Simulation summary

Ba3Sr3B2P2O6 in P-6m2 by PBEsol -> bulk modulus 54 GPa
Cu₂Mg₂Ba in I4/mmm, ε_[001] = -0.75%, uniaxial by HSE06 -> density of states within about 0.2 eV of the Fermi level 0.464 states/eV per atom, energy relative to the unstrained cell 0.168 meV/atom, uniaxial stress, positive in tension -0.146 GPa
Sn₂CdBeSbAs₃ in Cm by HSE06 (remark: doubtful: the gap is so narrow that the bands may be crossed or inverted) -> theoretical band gap 0.1 eV
Nb2MoCN2 in Amm2 by HSE06 -> theoretical band gap 0.0 eV
In₂SrBa₂AsP₃ in Cm by r2SCAN -> electron effective mass 0.31 m_e
Nb3Co2Al3 in P-62m, on the lattice of Nb3Co2In3 by PBEsol (remark: without LO-TO splitting) -> highest zone-center phonon 257 cm-1
Ag₃Cu₂ in Immm, at the lattice parameters of Au₂Ag₃ by r2SCAN (remark: without LO-TO splitting) -> highest zone-center phonon 129 cm-1
Ba2IrCu in R3m, at 2 GPa by r2SCAN -> density of states within about 0.2 eV of the Fermi level 0.411 states/eV per atom
SrBa₃O₃ in R3m by MACE-MPA-0+D3(BJ) (machine-learned potential) -> bulk modulus 27 GPa
InHgPTe in R3m, under biaxial strain of -1.5% in the (10-10) plane by HSE06 -> energy relative to the unstrained cell 4.155 meV/atom, mean in-plane stress, positive in tension -1.495 GPa
GaInS₂Se in Cm, under biaxial strain of +1.5% in the (001) plane by DD-RSH-CAM -> theoretical band gap 1.8 eV
GaCdSbSe in R3m by PET-OMat-S (machine-learned potential) (remark: without LO-TO splitting) -> highest zone-center phonon 208 cm-1
AlIr in Pm by r2SCAN -> mean distance from the Ir site to its 12 nearest neighbours 2.752 Å
3R-tungsten disulphide in R3m, +4.5% shear, axes [11-20] and [0001] by rVV10 (remark: without LO-TO splitting) -> highest zone-center phonon 412 cm-1 [experiment: unstrained WS2 (P63/mmc): highest zone-centre phonon = 438.3 cm⁻¹ (powder, 300 K, infrared reflectance)]
Hg2Mg4SeTe5 in P3m1, +1.6% uniaxial strain along [11-20] by evGW@r²SCAN -> theoretical band gap 0.8 eV
Ta3Nb2CN4 in P-6m2 by r2SCAN (remark: doubtful: two programs disagree under PBEsol) -> density 12.10 g/cm³